{"compound": "cinnabar-type HgO", "system": "Co_Hg defect, substitution level 1/12", "method": "r²SCAN+rVV10", "unit-cell parameter a [Å]": 3.546, "c-axis lattice parameter [Å]": 8.644, "average distance from the dopant site to its 2 nearest neighbors [Å]": 1.904, "atomic volume change ΔΩ/Ω0 [%]": -3.049}
{"compound": "monoclinic RuPSe", "space_group": "P2_1/c, monoclinic", "method": "DFT-r2SCAN", "unit-cell parameter a [Å]": 5.936, "length of lattice vector b [Å]": 5.949, "c-axis lattice parameter [Å]": 6.016, "conventional unit-cell parameter β [deg]": 112.0}
{"compound": "beta-Si3N4", "system": "Pd_Si defect, substitution level 1/18", "method": "DFT-HSE06", "unit-cell parameter a [Å]": 7.571, "c-axis lattice parameter [Å]": 2.931, "average distance from the dopant site to its 4 nearest neighbors [Å]": 1.972, "atomic volume change ΔΩ/Ω0 [%]": 1.511}
{"compound": "KZnB3O6", "space_group": "P-1", "method": "DFT-HSE06", "unit-cell parameter a [Å]": 6.899, "length of lattice vector b [Å]": 6.881, "c-axis lattice parameter [Å]": 7.066, "experiment": "a = 6.744, b = 6.926, c = 7.072 Å (triclinic, edge-sharing BO4, 298 K, powder XRD, on the paper's own axes)"}
{"compound": "tetragonal CaLa2Zn", "space_group": "P4mm, tetragonal", "method": "DFT-r2SCAN", "unit-cell parameter a [Å]": 3.704, "c-axis lattice parameter [Å]": 9.367, "theoretical density [g/cm3]": 4.952, "mean nearest-neighbour distance [Å]": 3.319, "shortest nearest-neighbor distance [Å]": 3.178}
{"compound": "chalcopyrite CuBSe2", "space_group": "I-42d", "system": "W substituting for Cu, 1 in 8", "method": "DFT-r2SCAN", "unit-cell parameter a [Å]": 5.311, "c-axis lattice parameter [Å]": 9.715, "average distance from the dopant site to its 4 nearest neighbors [Å]": 2.412, "atomic volume change ΔΩ/Ω0 [%]": 1.254}
{"compound": "cubic Fr2NaFeCl6", "space_group": "Fm-3m, cubic", "method": "DFT-r2SCAN", "unit-cell parameter a [Å]": 10.46}
{"compound": "triclinic MgAg8Sn2", "space_group": "P-1, triclinic", "method": "DFT-r2SCAN", "unit-cell parameter a [Å]": 4.143, "length of lattice vector b [Å]": 6.650, "c-axis lattice parameter [Å]": 7.977}
{"compound": "Ca3MgIn", "space_group": "Cmcm", "method": "DFT-r2SCAN", "unit-cell parameter a [Å]": 5.496, "length of lattice vector b [Å]": 21.16, "c-axis lattice parameter [Å]": 5.498, "theoretical density [g/cm3]": 2.695, "mean nearest-neighbour distance [Å]": 3.345, "shortest nearest-neighbor distance [Å]": 3.338}
{"compound": "orthorhombic Pd5Sn", "space_group": "Cmme, orthorhombic", "method": "DFT-r2SCAN", "unit-cell parameter a [Å]": 5.694, "length of lattice vector b [Å]": 7.648, "c-axis lattice parameter [Å]": 8.610, "theoretical density [g/cm3]": 11.53, "mean nearest-neighbour distance [Å]": 2.769, "shortest nearest-neighbor distance [Å]": 2.758}
{"compound": "cubic Cu2O", "space_group": "Pn-3m, cubic", "system": "Te_Cu defect, substitution level 1/16", "method": "DFT-r2SCAN", "unit-cell parameter a [Å]": 4.319, "average distance from the dopant site to its 2 nearest neighbors [Å]": 2.207, "atomic volume change ΔΩ/Ω0 [%]": 5.017}
{"compound": "AsP3", "system": "two-dimensional (2D) nanosheet", "method": "DFT-HSE06", "unit-cell parameter a [Å]": 3.323, "length of lattice vector b [Å]": 5.796, "thickness between the outermost atoms [Å]": 1.330}
{"compound": "orthorhombic Cu2GeS3", "space_group": "Imm2, orthorhombic", "system": "B_Ge defect, substitution level 1/5", "method": "DFT-r2SCAN", "unit-cell parameter a [Å]": 3.643, "length of lattice vector b [Å]": 10.98, "c-axis lattice parameter [Å]": 5.287, "average distance from the dopant site to its 4 nearest neighbors [Å]": 1.980, "atomic volume change ΔΩ/Ω0 [%]": -3.720}
{"compound": "orthorhombic PdCu2Se4", "space_group": "Imma, orthorhombic", "method": "DFT-r2SCAN", "unit-cell parameter a [Å]": 7.116, "length of lattice vector b [Å]": 7.323, "c-axis lattice parameter [Å]": 10.63}
{"compound": "orthorhombic GaAl3PSb3", "space_group": "Amm2, orthorhombic", "system": "Si_P defect, substitution level 1/4", "method": "DFT-r2SCAN", "unit-cell parameter a [Å]": 4.215, "length of lattice vector b [Å]": 8.503, "c-axis lattice parameter [Å]": 12.05, "average distance from the dopant site to its 4 nearest neighbors [Å]": 2.469, "atomic volume change ΔΩ/Ω0 [%]": 0.526}
{"compound": "monoclinic AgNb3O8", "space_group": "Cm, monoclinic", "system": "S_O defect (site 7 of 8), dopant: S, 6.25%", "method": "DFT-HSE06", "unit-cell parameter a [Å]": 13.41, "length of lattice vector b [Å]": 3.883, "c-axis lattice parameter [Å]": 7.312, "average distance from the dopant site to its 3 nearest neighbors [Å]": 2.433, "atomic volume change ΔΩ/Ω0 [%]": 5.054}
{"compound": "Cd2HgTe3", "space_group": "Cc", "system": "Pb substituting for Hg, 1 in 6", "method": "DFT-r2SCAN", "unit-cell parameter a [Å]": 8.076, "length of lattice vector b [Å]": 13.99, "c-axis lattice parameter [Å]": 8.102, "average distance from the dopant site to its 4 nearest neighbors [Å]": 3.101, "atomic volume change ΔΩ/Ω0 [%]": 1.837}
{"compound": "tetragonal LiCd2GaSe4", "space_group": "I-4, tetragonal", "method": "DFT-r2SCAN", "unit-cell parameter a [Å]": 5.907, "c-axis lattice parameter [Å]": 11.84}
{"compound": "Ta3Nb2TiC6", "space_group": "P-1", "system": "B substituting for C (next to 2 Nb, 3 Ta and 1 Ti), 1 in 12", "method": "DFT-r2SCAN", "unit-cell parameter a [Å]": 3.155, "length of lattice vector b [Å]": 5.461, "c-axis lattice parameter [Å]": 8.346, "average distance from the dopant site to its 6 nearest neighbors [Å]": 2.244, "atomic volume change ΔΩ/Ω0 [%]": 0.720}
{"compound": "trigonal Ga7AlTe2Se6", "space_group": "P3m1, trigonal", "method": "r²SCAN+D3(BJ)", "unit-cell parameter a [Å]": 3.839, "c-axis lattice parameter [Å]": 32.60}
{"compound": "trigonal SrRuNiO6", "space_group": "P312, trigonal", "method": "DFT-r2SCAN", "unit-cell parameter a [Å]": 4.997, "c-axis lattice parameter [Å]": 5.376, "theoretical density [g/cm3]": 4.905, "mean nearest-neighbour distance [Å]": 1.932, "shortest nearest-neighbor distance [Å]": 1.852}
{"compound": "GeSc2Te4", "space_group": "I-4m2", "method": "DFT-r2SCAN", "unit-cell parameter a [Å]": 5.911, "c-axis lattice parameter [Å]": 11.71, "theoretical density [g/cm3]": 5.462, "mean nearest-neighbour distance [Å]": 2.909, "shortest nearest-neighbor distance [Å]": 2.887}
{"compound": "tetragonal DyAgTe2", "space_group": "P-42_1m, tetragonal", "method": "DFT-PBEsol", "unit-cell parameter a [Å]": 6.950, "theoretical density [g/cm3]": 7.682, "mean nearest-neighbour distance [Å]": 2.883, "shortest nearest-neighbor distance [Å]": 2.854, "experiment": "density = 7.5 g/cm³ (tetragonal, AgGdTe2 type, X-ray)"}
{"compound": "Ti6AlAs2", "space_group": "P31m", "method": "DFT-r2SCAN", "unit-cell parameter a [Å]": 6.840, "c-axis lattice parameter [Å]": 3.628}
{"compound": "monoclinic ZnWO4", "space_group": "P2/c, monoclinic", "system": "Ga_W defect, substitution level 1/4", "method": "DFT-r2SCAN", "unit-cell parameter a [Å]": 4.604, "length of lattice vector b [Å]": 5.721, "c-axis lattice parameter [Å]": 4.976, "average distance from the dopant site to its 6 nearest neighbors [Å]": 1.978, "atomic volume change ΔΩ/Ω0 [%]": -0.328}
{"compound": "trigonal BaCuO2", "space_group": "P3_121, trigonal", "method": "DFT-r2SCAN", "unit-cell parameter a [Å]": 5.695, "c-axis lattice parameter [Å]": 6.934}
{"compound": "monoclinic LaNbO4", "space_group": "P2_1, monoclinic", "method": "DFT-HSE06", "unit-cell parameter a [Å]": 3.925, "length of lattice vector b [Å]": 14.68, "c-axis lattice parameter [Å]": 5.668}
{"compound": "Ga5Al3Sb8", "space_group": "Cmm2", "method": "DFT-r2SCAN", "unit-cell parameter a [Å]": 8.697, "length of lattice vector b [Å]": 8.698, "c-axis lattice parameter [Å]": 12.30}
{"compound": "tetragonal TaPd5Zn4", "space_group": "P4/mmm, tetragonal", "method": "DFT-r2SCAN", "unit-cell parameter a [Å]": 2.858, "c-axis lattice parameter [Å]": 17.57}
{"compound": "Zn3Ta2O8", "space_group": "C2/c", "system": "Au substituting for Zn (site 2 of 2), 1 in 6", "method": "DFT-HSE06", "unit-cell parameter a [Å]": 8.835, "length of lattice vector b [Å]": 8.560, "c-axis lattice parameter [Å]": 9.719, "average distance from the dopant site to its 4 nearest neighbors [Å]": 2.193, "atomic volume change ΔΩ/Ω0 [%]": 2.716}
{"compound": "Cu2HgSnTe4", "space_group": "I-42m", "system": "As substituting for Hg, 1 in 4", "method": "DFT-r2SCAN", "unit-cell parameter a [Å]": 6.281, "c-axis lattice parameter [Å]": 12.34, "average distance from the dopant site to its 4 nearest neighbors [Å]": 2.836, "atomic volume change ΔΩ/Ω0 [%]": 0.498}
{"compound": "monoclinic SrBeF4", "space_group": "P2_1/c, monoclinic", "system": "Al_Be defect, substitution level 1/8", "method": "DFT-HSE06", "unit-cell parameter a [Å]": 5.435, "length of lattice vector b [Å]": 8.248, "c-axis lattice parameter [Å]": 8.656, "average distance from the dopant site to its 4 nearest neighbors [Å]": 1.771, "atomic volume change ΔΩ/Ω0 [%]": 2.384}